First-principles data

* perovskite CdVO3 in Pnma: r2SCAN+U computed direct band gap 0.72 eV
* Cu2BeSiTe4 in I-42m: HSE06 computed direct band gap 1.06 eV, computed band gap with SOC 0.60 eV
* Na2ZnGaF7 in Imma, orthorhombic: HSE06 computed direct band gap 6.44 eV
* Gd2SiI2 in R-3m, rhombohedral: HSE06 computed direct band gap 0.51 eV
* In2GeSe in I-42d, tetragonal: r2SCANh computed direct band gap 0.61 eV, computed band gap with SOC 0.52 eV, ρ_calc 5.39 g/cm^3, E_compound − E_competing phases -7 meV atom⁻¹
* Zn2SnS4 in I-42m, tetragonal: HSE06 computed direct band gap 2.80 eV, computed band gap with SOC 2.78 eV
* Ag2SiP2 in I-42d, tetragonal: HSE06 computed direct band gap 0.63 eV
* ZnInPTe in R3m, rhombohedral: HSE06 computed direct band gap 1.33 eV
* VO2(B): r2SCANh computed direct band gap 0.86 eV, ρ_calc 4.08 g/cm^3, E_compound − E_competing phases 7 meV atom⁻¹; vs measured: density = 4.05 g/cm³ (VO2(B))
* CsAuSnSe3 in C2/m, monoclinic: HSEsol computed direct band gap 1.98 eV, computed band gap with SOC 1.91 eV, ρ_calc 5.65 g/cm^3, E_compound − E_competing phases 6 meV atom⁻¹
* PbTi2O5 in Pmmn, orthorhombic: HSE06 computed direct band gap 4.24 eV, computed band gap with SOC 4.05 eV, ρ_calc 5.60 g/cm^3, E_compound − E_competing phases 22 meV atom⁻¹
* SrNdCuS3 in Pnma, orthorhombic: HSE06 (remark: 4f levels left out) computed direct band gap 2.11 eV; vs measured: band gap = 1.94 eV (powder, diffuse reflectance)
* La2CoGaO6 in Pmma, orthorhombic: HSE06 computed direct band gap 3.12 eV
* BaCuScTe3 in Cmcm: HSE06 computed direct band gap 1.27 eV, computed band gap with SOC 0.61 eV
* zinc blende InN: r2SCANh computed direct band gap 0.41 eV, ρ_calc 6.92 g/cm^3, E_compound − E_competing phases 15 meV atom⁻¹; vs measured: band gap = 0.61 eV (zincblende, direct), density = 6.97 g/cm³ (cubic, X-ray)
* ZrW2O8 in P-3m1, trigonal: rev-vdW-DF2 computed direct band gap 3.54 eV; vs measured: ZrW2O8 (P213): band gap = 4.0 eV (powder)